{"compound": "ScBa2TaO6", "space_group": "P4/mmm", "system": "P4/mmm order with 67% unlike pairs", "method": "DFT (PBEsol)", "volume [Å³/atom]": 13.8}
{"compound": "Al3GaTe4", "space_group": "I422", "system": "at 1.5 GPa", "method": "PET-MAD-S 1.6 (machine-learned potential)", "volume [Å³/atom]": 27.2}
{"compound": "LuTlTe2", "space_group": "I4/mcm", "method": "PET-MAD-S 1.6 (machine-learned potential)", "volume [Å³/atom]": 35.6}
{"compound": "NaAuTe", "space_group": "P63/mmc", "system": "+1% strain applied along the [0001] axis", "measured": "unstrained NaAuTe (P63/mmc): volume = 25.54 Å³/atom (diffraction)", "method": "r2SCAN meta-GGA", "volume [Å³/atom]": 26.9}
{"compound": "Sr2ZrTiO6", "space_group": "P4/mmm", "method": "DFT (PBEsol)", "volume [Å³/atom]": 13.0}
{"compound": "In3ScN4", "space_group": "Pm", "method": "SevenNet-0 (machine-learned potential)", "volume [Å³/atom]": 15.7}
{"compound": "Zr2GeSiTe8", "space_group": "Pmmm", "method": "DFT (PBE)", "volume [Å³/atom]": 31.9}
{"compound": "LaNiBN", "space_group": "P4/nmm", "measured": "volume = 13.29 Å³/atom (diffraction)", "method": "DFT (PBE)", "volume [Å³/atom]": 13.1}
{"compound": "Ta2CrC3", "space_group": "P-3m1", "method": "PET-OMat-S (machine-learned potential)", "volume [Å³/atom]": 10.4}
{"compound": "WVO4", "space_group": "P21/c", "system": "FM ordering", "method": "DFT (PBE)", "volume [Å³/atom]": 11.0}
{"compound": "Co2PtNi2", "space_group": "R-3m", "system": "(0001) in-plane biaxial strain of +1.6%", "method": "EAM (force field)", "volume [Å³/atom]": 12.1}
{"compound": "W2GeSiO8", "space_group": "Cmm2", "method": "SevenNet-l3i5 (machine-learned potential)", "volume [Å³/atom]": 10.6}
{"compound": "Cd5Se4Te", "space_group": "C2/m", "system": "at 0.5 GPa", "method": "PET-MAD-S 1.6 (machine-learned potential)", "volume [Å³/atom]": 23.8}
{"compound": "InGaAlP3", "space_group": "Cm", "method": "r2SCAN meta-GGA", "volume [Å³/atom]": 22.0}
{"compound": "TaB (tantalum monoboride)", "space_group": "Fm-3m", "measured": "TaB (Cmcm): volume = 11.21 Å³/atom (diffraction)", "method": "WC", "volume [Å³/atom]": 11.9}
{"compound": "B1 baria", "method": "rigid-ion Morse (force field)", "volume [Å³/atom]": 20.8}